Computed values

Within HSE06+D3, C4H8N2O4 (C2/m) (at 6 GPa) is found to have an a of 8.165 Å, a unit cell dimension b of 10.23 Å, a length of lattice vector c of 3.539 Å, a ρ of 1.763 g/cc, an average nearest-neighbor distance of 1.120 Å and a shortest N–neighbor distance in the first coordination shell of 1.025 Å. Experiment gives C4H8N2O4 (C2/m) a = 8.205, b = 10.506, c = 4.146 Å (X-ray diffraction, on the paper's own axes).
CuBa₂P₂ (Cmc2₁) was studied in DFT-HSE06 (remark: doubtful: the run may have ended in a false, metastable or unconverged electronic or spin state), where its average DOS within approximately ±0.2 eV of the Fermi level equals 0.410 states/eV per atom.
ScRh2Ga (Cmcm) was studied in DFT-HSE06 (remark: doubtful: it includes the strain energy of another functional's geometry), where its ΔE_f equals -1.0 eV/atom.
Ba₄AsTe₂Br (I4/mmm) (on the lattice of Ba4SbTe2Br) was studied in DFT-r2SCAN, where its Hill-averaged shear modulus G_H equals 15.79 GPa, its VRH Young's modulus equals 38.98 GPa, its single-crystal elastic constant C11 equals 58.13 GPa, its single-crystal elastic constant C12 equals 8.51 GPa and its single-crystal elastic constant C13 equals 9.78 GPa.
Within PET-OMat-S (machine-learned potential), MgHfPtZn (F-43m) is found to have a volume per atom of 17 Å3/atom.
Within HISS+SOC, PtNiNb₅Ti (Pmm2) (-0.75% biaxial strain in the (100) plane) is found to have an average DOS within approximately ±0.2 eV of the Fermi level of 0.521 states/eV per atom.
MgNdPO (R3̄m) was studied in DFT-PBEsol (remark: doubtful: the gap is so narrow that the bands may be crossed or inverted), where its computed electronic band gap equals 0.1 eV.
BiLaS (P4/nmm) (-1.6% biaxial strain in the (001) plane) was studied in DFT-r2SCAN, where its perpendicular strain ε_⊥ along the (001) normal equals 0.606 %.
Si₅CSn₄ (R3m) (+0.5% biaxial strain in the (11-20) plane) was studied in PET-OMAD-S (machine-learned potential), where its volume per atom equals 23 Å3/atom.
PbGe9 (I-4m2) (+0.5% biaxial strain in the (100) plane) was studied in MACE-MPA-0 (machine-learned potential), where its strain energy equals 0.462 meV/atom and its average in-plane stress (tensile positive) equals 0.589 GPa.
Within DFT-r2SCAN, ordered Hg₀.₂₅Mg₀.₇₅S₀.₈₇₅Se₀.₁₂₅ (P3m1) is found to have a ΔE_f of -1.3 eV/atom.
Within HSE12s, Ni₆Sc₂B (Fm3̄m) (+1.6% uniaxial strain along [110]) is found to have a volume per atom of 12 Å3/atom.
ZnSc₂ (I4/mmm) was studied in DFT-r2SCAN, where its ΔE_f equals -0.3 eV/atom.
BiSbP2Te6 (Cm) (-3% biaxial strain in the (100) plane) was studied in r²SCAN+D3(BJ), where its strain energy equals 13.22 meV/atom and its average in-plane stress (tensile positive) equals -2.347 GPa.
Within DFT-HSE06, Mn₂LuBaO₆ (P4/mmm) is found to have a computed electronic band gap of 0.0 eV.
SrB2Te4 (I422) was studied in DFT-PBEsol, where its ΔE_f equals -0.2 eV/atom.